First-principles data

| formula | space group | case | functional | remark | result | measured |
|---|---|---|---|---|---|---|
| rhombohedral O6 S1 W1 | R-3 | - | PBE | - | D$_{calc}$ 6.298 g/cm³; nearest-neighbor distance averaged over all atoms 1.687 Å; unit-cell edge length a 4.816 Å; unit-cell parameter c 12.28 Å; mean nearest-neighbour (NN) distance of tungsten for a coordination number of 6 1.916 Å; mean nearest-neighbour (NN) distance of sulfur for a coordination number of 6 1.655 Å | - |
| tetragonal ordered NaAgTe$_{0.5}$Se$_{0.5}$ | P4mm | - | PBEsol | - | volume 23.0 A^3/atom | - |
| HfZrSe2Te2 | Pm | sheet, 2 layers | PBEsol | - | D(E) averaged from about 0.2 eV below to about 0.2 eV above E$_F$ 0.204 states/eV per atom | - |
| trigonal Al4 As3 In2 P3 | P3m1 | - | PBE | doubtful: it includes the strain energy of another functional's geometry | formation energy referenced to the P3m1 phases of InAl$_2$As$_3$ and InAl$_2$P$_3$ 16.39 meV atom⁻¹ | - |
| TaCuAl10 | P-1 | neutral Al vacancy (next to 10 Al, 1 Cu and 1 Ta), 36-atom cell, from the pure elements | MACE-MPA-0 (machine-learned potential) | - | ΔE$_f$ 0.89 eV | - |
| hexagonal boron nitride | P-6m2 | 2D sheet, 1 ML | PET-OMAD-S (machine-learned potential) | doubtful: it includes the strain energy of another functional's geometry | E$_{form}$ -1.36 eV/atom | - |
| Janus SnSSe | P3m1 | - | PET-OMat-S (machine-learned potential) | doubtful: it includes the strain energy of another functional's geometry | E$_{form}$ -0.33 eV/atom | - |
| β-trisilicon tetranitride | P6$_3$/m | neutral N vacancy (site 2 of 2), 28 atoms/cell | WC | doubtful | cell spin magnetic moment 0.312 μB; maximum spin magnetic moment on a single atom 0.088 μB | - |
| CdInAlO4 | R3m | (11-20) surface, 6.7 Å film | PBEsol+D3(BJ) | - | VBM depth below vacuum 6.02 eV | - |
| Cd2SeTe | R3m | - | PBE | - | calculated E$_{LUMO}$ − E$_{HOMO}$ 0.171 eV | - |
| rhombohedral zinc silicon nitride | R3m | C substitutional on N (next to 1 Si), on 1 of 14 sublattice sites | LDA | doubtful: the moment doesn't fit the electron count, so bands are partly filled on this k-mesh | cell spin magnetic moment 0.777 μB; maximum spin magnetic moment on a single atom 0.289 μB | - |
| Co2NiSi6 | I4/mmm | (101) surface, 3.7 Å film | PBEsol | - | D(E) averaged from about 0.2 eV below to about 0.2 eV above E$_F$ 0.486 states/eV per atom | - |
| rhombohedral N5 Sc4 Y1 | R-3m | C substitutional on N (site 2 of 3), on 1 of 15 sublattice sites | MACE-MPA-0 (machine-learned potential) | - | energy of substitution 3.38 eV | - |
| cubic molybdenum | Im-3m | - | EAM (force field) | - | volume 15.6 A^3/atom | volume = 15.58 Å³/atom (diffraction) |
| A15 Zr3Sn | Pm-3n | neutral Sn vacancy, 32-atom cell, Zr-rich | MACE-MPA-0 (machine-learned potential) | - | ΔE$_f$ 2.33 eV | - |
| monoclinic S4 Ta1 Zr1 | P2/m | 2D sheet, 1 ML | PBE+D3(BJ) | - | D(E) averaged from about 0.2 eV below to about 0.2 eV above E$_F$ 0.355 states/eV per atom | - |
| RuPd2NiGe2 | P-4m2 | (001) surface, 13.0 Å film | r2SCAN | doubtful: it includes the strain energy of another functional's geometry | surface energy 1.32 J/m^2 | - |
| (1 0 0)-oriented orthorhombic Ni3 Pd1 surface | Pmmn | 8.3 Å thick layer | MEAM (force field) | - | surface energy 1.49 J/m^2 | - |
| rhombohedral Bi1 Sb7 | R3m | neutral Bi-on-Sb antisite (site 3 of 3), 32-atom supercell, Sb-rich conditions | PBE+D3(BJ) | doubtful: it includes the strain energy of another functional's geometry | ΔE$_f$ -0.16 eV | - |
| MgPbSeTe | R3m | neutral Se-on-Pb antisite, 28-atom cell | PBE | - | average outward breathing displacement of the defect's nearest neighbours 0.078 Å; largest displacement magnitude among host-lattice atoms 0.232 Å | - |
| monoclinic ordered Mg$_{0.5}$Zn$_{0.5}$Cl$_2$ | C2/m | 2D sheet, 1 ML | PET-OMAD-S+D3(BJ) (machine-learned potential) | - | E$_{form}$ -1.54 eV/atom | - |
| tetragonal Ag2 Cu1 Mo2 | I4mm | - | r2SCAN | - | D(E) averaged from about 0.4 eV below to about 0.4 eV above E$_F$ 0.681 states/eV per atom | - |
| (0 0 1)-oriented body-centered cubic elemental potassium surface | - | 7.8 Å thick layer | LDA | doubtful: the k-mesh, or the interpolation on it, may be too coarse | D(E) averaged from about 0.2 eV below to about 0.2 eV above E$_F$ 0.948 states/eV per atom | - |
| (0 1 0)-oriented monoclinic ordered Ga$_{0.75}$Al$_{0.25}$P$_{0.5}$As$_{0.5}$ surface | Cm | 5.9 Å thick layer | revPBE | - | VBM depth below vacuum 5.20 eV | - |